Compound	Space group	System	experiment	Method	Remark	Result
C6H4ClNO	P21	at 1.5 GPa	-	r2SCAN+D3(BJ)	-	average volume per atom 10.1 Å³/atom
Ga2AlN3	P3m1	+2% biaxial strain in the (0001) plane	Ga2AlN3 (alloy, P63mc): band gap 4.09 eV (film, photoluminescence peak)	evGW0@r2SCAN	-	theoretical bandgap 3.99 eV
tetragonal Li2EuGeS4	I-42m, #121	(100) biaxial strain, ε = +0.75%	-	r2SCAN	-	highest spin magnetic moment among all atomic sites 6.548 μB
hexagonal La3CuTiS7	P6_3, #173	-	-	PBEsol	-	shear modulus (VRH average) 30.81 GPa; Hill Young's modulus EH 80.01 GPa; single-crystal elastic constant C11 112.2 GPa; single-crystal elastic constant C12 40.55 GPa; single-crystal elastic constant C13 49.86 GPa
YbPd5Al2	I4/mmm	-	-	PBEsol+SOC	doubtful	density of states within about 0.2 eV of the Fermi energy 0.352 states/eV per atom
cubic lead hafnium oxide	Pm-3m, #221	-	PbHfO3 (Pbam): volume 14.12 Å³/atom (diffraction)	r2SCAN	-	average volume per atom 14.0 Å³/atom
orthorhombic In7AlSb8	Pmm2, #25	-	-	r2SCAN	doubtful: the cell's symmetry or starting geometry may have kept it from a lower structure	density of states within about 0.4 eV of the Fermi energy 0.408 states/eV per atom
trigonal TaW2S4Se2	P3m1, #156	(0001) biaxial strain, ε = +0.75%	-	r2SCAN	-	density of states within about 0.2 eV of the Fermi energy 0.271 states/eV per atom
monoclinic PoSe2	C2/m, #12	-	-	LDA	-	electron effective mass 0.14 mₑ
monoclinic BaSrSn4	P2/m, #10	-	-	SCAN	-	density of states within about 0.2 eV of the Fermi energy 0.080 states/eV per atom
trigonal Cs2NaVI6	P-3m1, #164	-	-	LDA	-	net magnetic moment μ 0.20 Bohr magnetons per atom
K2CuCoH6	P-3m1	-	-	MACE-MPA-0 (machine-learned potential)	-	average volume per atom 12.8 Å³/atom
trigonal Ti5Mo	P-3m1, #164	-	-	LDA	-	average volume per atom 15.5 Å³/atom
beta-gallium(II) selenide	P6_3/mmc, #194	-	-	LDA	-	median of the energy distribution of optical transitions 4.447 eV
cubic Mn2CoIn	F-43m, #216	-	-	PET-OMat-S (machine-learned potential)	-	average volume per atom 14.5 Å³/atom
HfZrS3Te	P3m1	-	-	r2SCAN+rVV10	-	E_f -1.63 eV per atom
trigonal WInO4	P-3m1, #164	biaxially strained by -3% in the (10-10) plane, cell otherwise fixed	-	HSE06	-	mean distance to the closest neighbouring atom 1.884 Å; shortest W–neighbor distance in the first coordination shell 1.738 Å; maximum distance from W to its first-shell neighbors 1.788 Å
tetragonal Ta2Co3NiSi4	P-4m2, #115	-	-	PBEsol+DMFT	-	max. long-lived d moment (PM state) 0.284 μB; maximum equal-time d-shell moment 1.341 μB; quasiparticle mass enhancement 1.286
tetragonal Rh3Ni3Ru2Al8	P4mm, #99	-	-	PBEsol	-	bulk modulus B 199 GPa
WMoO6	-	isolated sheet, under an in-plane biaxial strain of +2%	-	SCAN	doubtful	electron affinity 7.34 eV
trigonal dimolybdenum boride	P-31m, #162	-	Mo2B (tetragonal, I4/mcm): density 9.2 g/cm³ (298 K)	r2SCAN	-	volumetric mass density 8.566 g/cc; mean distance to the closest neighbouring atom 2.154 Å; length of lattice vector a 5.340 Å; lattice constant c 4.773 Å; B-site bond length averaged over the 6 nearest neighbours 2.156 Å
Cd5SSeTe3	Cm	+3% biaxial strain in the (001) plane	-	PBEsol	-	strain energy per atom 7.204 meV/atom; mean in-plane stress (negative in compression) 1.283 GPa
cubic Mg2SnSe4	Fd-3m, #227	-	-	MACE-MPA-0 (machine-learned potential)	-	E_f -0.83 eV per atom
trigonal CV2	P-3m1, #164	under uniaxial strain of +1.2% in the [0001] direction	unstrained VC0.5 (alloy, orthorhombic, Pbcn): band gap 0 eV (a metal, no gap)	HISS	-	theoretical bandgap 0.00 eV
monoclinic C8H18As2O4	C2/m, #12	P = 4 GPa	-	r2SCAN+D3(BJ)	-	average volume per atom 8.5 Å³/atom
Pb3CdSe4	I4/mmm	-	-	HSE06	-	theoretical minimum vertical band gap 0.714 eV
MgSnF6	R-3	-	-	PBEsol+D3	doubtful: it relaxed to a cell whose proportions differ from the given one's by over 8%	E_f -2.91 eV per atom
PbZn4S3Se2	R3m	-	-	PBEsol	-	E_f -0.62 eV per atom
chlorothiazide (C7H6ClN3O4S2)	P1, #1	-	-	HSE06+D3	-	theoretical bandgap 4.57 eV
CaLaGdCu6	P6/mmm	-	-	HSE06	doubtful: it includes the strain energy of another functional's geometry	E_f -0.12 eV per atom
monoclinic GaInAl2N4	C2/m, #12	-	-	PBEsol	-	theoretical minimum vertical band gap 2.098 eV
UNi5	F-43m	-	-	PBEsol	-	average volume per atom 12.4 Å³/atom